Calculated properties

Within r2SCAN+D3(BJ), AgH2N (P-421m) (remark: without LO-TO splitting) is found to have a maximum zone-center phonon frequency (no LO-TO splitting) of 3372 1/cm.

Within DFT-PBEsol, copper nitride (Cu3N) (P6322, #182) (remark: without LO-TO splitting) is found to have a maximum zone-center phonon frequency (no LO-TO splitting) of 523 1/cm. In experiments on Cu3N (cubic anti-ReO3, Pm-3m), the highest zone-centre phonon is 629.1 cm⁻¹ (film, FTIR reflectivity and transmissivity).

Within MACE-MPA-0 (machine-learned potential), TiNb2C2 (R-3m, #166) (remark: without LO-TO splitting) is found to have a maximum zone-center phonon frequency (no LO-TO splitting) of 643 1/cm.

Within DFT-r2SCAN, TiTa2W (P4/mmm) (remark: without LO-TO splitting) is found to have a maximum zone-center phonon frequency (no LO-TO splitting) of 236 1/cm.

Within r2SCAN+D3(BJ), SiBiSe3 (P-31m, #162) (with the lattice vectors of SiBiTe3) (remark: without LO-TO splitting) is found to have a maximum zone-center phonon frequency (no LO-TO splitting) of 547 1/cm.

SrThBr6 (C2/m, #12) (with the lattice vectors of CaThBr6) was studied in rVV10 (remark: without LO-TO splitting), where its maximum zone-center phonon frequency (no LO-TO splitting) equals 199 1/cm.

Pd3Pt3GeSi2 (P-6, #174) was studied in DFT-PBEsol (remark: without LO-TO splitting), where its maximum zone-center phonon frequency (no LO-TO splitting) equals 367 1/cm.

B3GaN4 (P3m1, #156) was studied in MACE-MPA-0 (machine-learned potential) (remark: without LO-TO splitting), where its maximum zone-center phonon frequency (no LO-TO splitting) equals 1157 1/cm.

Within DFT-r2SCAN, YFe2Ga2C (P4/mmm) (-1.5% biaxial strain in the (001) plane) (remark: without LO-TO splitting) is found to have a maximum zone-center phonon frequency (no LO-TO splitting) of 589 1/cm.

Within DFT-PBEsol, YLuO3 (R32, #155) (remark: without LO-TO splitting) is found to have a maximum zone-center phonon frequency (no LO-TO splitting) of 590 1/cm.

Within PET-OMAD-S+D3(BJ) (machine-learned potential), TiAs2S6 (R3, #146) (-1.5% isotropic strain within the (0001) plane) (remark: without LO-TO splitting) is found to have a maximum zone-center phonon frequency (no LO-TO splitting) of 416 1/cm.

Co2Ge2Si (P-3m1, #164) was studied in DFT-PBEsol (remark: without LO-TO splitting), where its maximum zone-center phonon frequency (no LO-TO splitting) equals 334 1/cm.

CaSn (Cmcm, #63) was studied in DFT (LDA) (remark: without LO-TO splitting), where its maximum zone-center phonon frequency (no LO-TO splitting) equals 190 1/cm.

Within DFT-PBEsol, Lu3C2 (P-3m1, #164) (remark: without LO-TO splitting) is found to have a maximum zone-center phonon frequency (no LO-TO splitting) of 540 1/cm.

LaFeGe3 (I4mm, #107) (-1.5% isotropic strain within the (001) plane) was studied in DFT-PBEsol (remark: without LO-TO splitting), where its maximum zone-center phonon frequency (no LO-TO splitting) equals 318 1/cm.

Within PET-OMat-S (machine-learned potential), tungsten diboride (WB2) (R-3m, #166) (remark: without LO-TO splitting) is found to have a maximum zone-center phonon frequency (no LO-TO splitting) of 889 1/cm.

Zn2InGa3O8 (R-3m, #166) was studied in DFT-PBEsol (remark: without LO-TO splitting), where its maximum zone-center phonon frequency (no LO-TO splitting) equals 650 1/cm.

SrPt2Zn3 (P6/mmm, #191) (sheared by +3.38% between the [11-20] and [1-100] axes) was studied in PET-MAD-S 1.6 (machine-learned potential) (remark: without LO-TO splitting), where its maximum zone-center phonon frequency (no LO-TO splitting) equals 228 1/cm.

Within CHGNet 0.3.0 (machine-learned potential), Y2ZnIn (Fm-3m, #225) (+1.5% isotropic strain within the (110) plane) (remark: without LO-TO splitting) is found to have a maximum zone-center phonon frequency (no LO-TO splitting) of 97 1/cm.

SrHf2Pt2 (I4/mmm, #139) was studied in PET-OMat-S (machine-learned potential) (remark: without LO-TO splitting), where its maximum zone-center phonon frequency (no LO-TO splitting) equals 168 1/cm.

Within DFT (LDA), Tl2Ga2Se3Te (R3m, #160) (remark: without LO-TO splitting) is found to have a maximum zone-center phonon frequency (no LO-TO splitting) of 285 1/cm.

InGa2P3 (Imm2, #44) was studied in PET-OMAD-S (machine-learned potential) (remark: without LO-TO splitting), where its maximum zone-center phonon frequency (no LO-TO splitting) equals 364 1/cm.

Within SevenNet-l3i5 (machine-learned potential), CuRh2Pt (I-4m2, #119) (remark: without LO-TO splitting) is found to have a maximum zone-center phonon frequency (no LO-TO splitting) of 183 1/cm.

bismuth sulfoiodide (BiSI) (P21/m, #11) was studied in HSE06+D3 (remark: without LO-TO splitting), where its maximum zone-center phonon frequency (no LO-TO splitting) equals 266 1/cm. In experiments on BiSI (orthorhombic paraelectric, Pnma), the highest zone-centre phonon is 285 cm⁻¹ (film, Raman).

Nb6TaAl (Cmmm, #65) was studied in DFT-PBEsol (remark: without LO-TO splitting), where its maximum zone-center phonon frequency (no LO-TO splitting) equals 322 1/cm.

Within DFT (LDA), MgZnCdHgSe4 (I-4) (remark: without LO-TO splitting) is found to have a maximum zone-center phonon frequency (no LO-TO splitting) of 290 1/cm.

Ge5SSeTe3 (Cm, #8) was studied in PET-MAD-S 1.6 (machine-learned potential) (remark: without LO-TO splitting), where its maximum zone-center phonon frequency (no LO-TO splitting) equals 254 1/cm.

SrCaBi4O8 (Cm, #8) (-1.2% isotropic strain within the (100) plane) was studied in r2SCAN+D3(BJ) (remark: without LO-TO splitting), where its maximum zone-center phonon frequency (no LO-TO splitting) equals 680 1/cm.

Pb2SeTe (P4/nmm, #129) (+2.4% isotropic strain within the (001) plane) was studied in DFT (LDA) (remark: without LO-TO splitting), where its maximum zone-center phonon frequency (no LO-TO splitting) equals 130 1/cm.

lead dioxide (PbO2) (I4/m, #87) was studied in DFT-HSE06 (remark: without LO-TO splitting), where its maximum zone-center phonon frequency (no LO-TO splitting) equals 656 1/cm. Measurements on PbO2 (P42/mnm) find a highest zone-centre phonon of 653 cm⁻¹ (Raman).

Ti3InGa2 (P4/mmm) was studied in DFT-PBEsol (remark: without LO-TO splitting), where its maximum zone-center phonon frequency (no LO-TO splitting) equals 266 1/cm.

Within r2SCAN+D3(BJ)-ATM, 8H-silicon carbide (uniaxial [1-100] strain of -3%) (remark: without LO-TO splitting) is found to have a maximum zone-center phonon frequency (no LO-TO splitting) of 986 1/cm. As measured, unstrained SiC (3C (zinc blende), F-43m) has a highest zone-centre phonon of 797.5 cm⁻¹ (292 K, FTIR reflectance).